formula, space group, case, functional, theoretical bandgap [eV], experimental value
ScMnFe2C, "P4/mmm, #123", -, hybrid DFT (HSE06), 0.00, -
Sr2CaPBi, "P4/mmm, #123", under 1.5 GPa pressure, DFT-PBEsol, 0.00, -
Sn3VS2Se6, P3m1, -, r2SCAN+rVV10, 0.00, -
MgCd3Se4, "R3m, #160", -, hybrid DFT (HSE06), 1.85, -
IrGe, "Pnma, #62", -, HSE12, 0.00, "band gap 0 eV (a metal, no gap)"
Au2InBi2, "P63/mmc, #194", -, DFT-PBEsol, 0.00, -
Ca2CoZnO2S2, "P3m1, #156", -, B3PW91, 2.79, -
ErAsO4, I41/a, on the lattice of GdAsO4, hybrid DFT (HSE06), 5.53, -
anti-La2O3-type trimagnesium dinitride, -, -, r2SCAN+D3(BJ)-ATM, 2.42, "Mg3N2 (anti-bixbyite, Ia-3): band gap 2.8 eV"
Cd6S2Se3Te, "Cm, #8", -1.6% isotropic strain within the (001) plane, DFT (LDA), 0.15, -
HfAlGa2, P4/mmm, -, DFT (r2SCAN), 0.00, -
HfZr2Pt4Bi4, "Ama2, #40", -, revTPSS, 0.30, -
NpSn3, "P4/mmm, #123", "(100) in-plane biaxial strain of +1.5%, no out-of-plane cell relaxation", PBEsol+SOC, 0.00, "unstrained NpSn3 (Pm-3m): band gap 0 eV (a metal, no gap)"
ZnPbGe4N2, "P-6m2, #187", -, hybrid DFT (HSE06), 0.00, -
IrPd2, I4/mmm, at 8 GPa, WC, 0.00, -
Ca8Pt, Fm-3m, -, DFT (LDA), 0.00, -
MgCN2, R-3m, -, M06-SX, 5.72, -
BaSrScNbO6, R3, -, hybrid DFT (HSE06), 4.45, -
VPt4, C2/m, -, HSE12s, 0.00, -
CdHg5S2Te4, "P3m1, #156", -, DFT (r2SCAN), 0.00, -
Sr3Ga3Ge2TaO14, "P321, #150", -, DFT (LDA), 3.54, -
ZrTi5Ga2O2, Amm2, on the lattice of Hf5ZrGa2O2, DFT-PBEsol, 0.00, -
Pb4Sn3S7, "Imm2, #44", -, HSE12, 0.36, -
Sn8S5SeTe2, "P2/m, #10", -, hybrid DFT (HSE06), 0.00, -